{"formula": "1T-VTe2", "sg": "No. 164", "case": "sheet, 1 layer", "xc": "r²SCAN+rVV10", "work function [eV]": 4.99, "lab value": "VTe2 (P-3m1): work function = 4.7 eV (film, 1 layer, (001) face, 300 K, synchrotron photoemission)"}
{"formula": "ordered Hf0.6Zr0.4N", "sg": "No. 12", "case": "(100) face, 18.6 Å film", "xc": "PBE", "work function [eV]": 3.98}
{"formula": "LuNi2B2C", "sg": "I4/mmm", "case": "(100) surface, 5.2 Å film", "xc": "PBEsol", "work function [eV]": 3.97}
{"formula": "HfC", "sg": "No. 186", "case": "(11-20) face, 9.4 Å film", "xc": "PBEsol", "remark": "doubtful", "work function [eV]": 3.16, "lab value": "HfC (Fm-3m): work function = 3.3 eV (approximate value)"}
{"formula": "alpha-Ti", "sg": "P63/mmc", "case": "(0001) surface, 18.6 Å film", "xc": "PBEsol", "work function [eV]": 3.91, "lab value": "work function = 4.45 eV ((0001) face)"}
{"formula": "C", "case": "sheet", "xc": "HSE03", "remark": "doubtful", "work function [eV]": 4.27}
{"formula": "NiSnSb2", "sg": "No. 160", "case": "(11-20) face, 6.3 Å film", "xc": "r²SCAN", "work function [eV]": 4.54}
{"formula": "B2 ScAl", "case": "(110) face, 21.3 Å film", "xc": "PBEsol", "work function [eV]": 3.74}
{"formula": "PdTeSe", "sg": "P3m1", "case": "(11-20) surface, 9.8 Å film", "xc": "rev-vdW-DF2", "work function [eV]": 4.84}
{"formula": "YAlGe", "sg": "No. 63", "case": "(100) face, 8.1 Å film", "xc": "PBE", "work function [eV]": 3.51}
{"formula": "AuPdSn2", "sg": "No. 164", "case": "(11-20) face, 8.4 Å film", "xc": "PBE", "work function [eV]": 4.44}
{"formula": "ZrSnS2Se2", "sg": "No. 10", "case": "sheet, 1 layer", "xc": "LDA", "work function [eV]": 6.29}
{"formula": "MoReS4", "sg": "No. 8", "case": "sheet, 2 layers", "xc": "LDA", "work function [eV]": 4.68}
{"formula": "Co4Pt2Ni", "sg": "C2/m", "case": "(100) surface, 4.2 Å film", "xc": "PBEsol", "work function [eV]": 4.95}
{"formula": "ordered Zr1.5Ti0.5N", "sg": "No. 38", "case": "(010) face, 7.7 Å film", "xc": "r²SCAN", "work function [eV]": 3.33}
{"formula": "TaTi2Se6", "case": "sheet", "xc": "PBEsol", "work function [eV]": 5.03}